DFT results

HSE06 predicts that In2S3 (C2/m) has a computed smallest direct gap of 1.857 eV. When In2S3 (β, tetragonal, spinel type, I41/amd) is measured, the smallest direct gap is 2.03 eV.
HSE06 gives ordered Cd0.5Zn0.5Se (P-4m2) (-1% biaxial strain in the (001) plane) a computed smallest direct gap of 1.812 eV. In experiments on unstrained Cd0.5Zn0.5Se (alloy, F-43m), the band gap is 2.1 eV (experimental value quoted from Adachi's 2009 compilation).
PBEsol predicts that Na6OTe2 (P-3m1) has a computed smallest direct gap of 1.409 eV.
r²SCAN gives Sn3Cd3Se5Te (P3m1) a computed smallest direct gap of 1.101 eV.
rSCAN predicts that ZnMg4S3Se2 (R3m) has a computed smallest direct gap of 2.759 eV.
HSE06+D3(BJ) gives BiSbSe2Te (P21/m) (at 3 GPa) a computed smallest direct gap of 0.597 eV. Experimentally, BiSbSe2Te (tetradymite solid solution, R-3m) at ambient pressure has a band gap of 0.3 eV (77 K, scanning tunneling spectroscopy).
HSE06 predicts that IrLiCs2O6 (Fm-3m) has a computed smallest direct gap of 1.447 eV.
HSE06 gives Zn2Hg2Cd3Te7 (R3m) a computed smallest direct gap of 0.883 eV.
r²SCANh gives NbCuO3 (C2/m) (+2% biaxial strain in the (001) plane, other dimensions held) a computed smallest direct gap of 1.953 eV, a strain energy per atom of 4.893 meV per atom and a mean in-plane stress σ∥ (positive = tensile) of 2.839 GPa. In experiments on unstrained NbCuO3 (C2/m), the smallest direct gap is 2.09 eV (powder, diffuse reflectance).
HSE06 gives VBiSrBaO6 (R3) (on the lattice of BaSrBiSbO6) a computed smallest direct gap of 3.193 eV.
r²SCAN predicts that LuLiSeTe (P3m1) has a computed smallest direct gap of 3.080 eV.
HISS gives HgPb6Se3Te4 (R3m) a computed smallest direct gap of 1.316 eV and a reciprocal of the direction-averaged inverse hole effective mass of 0.243 m0.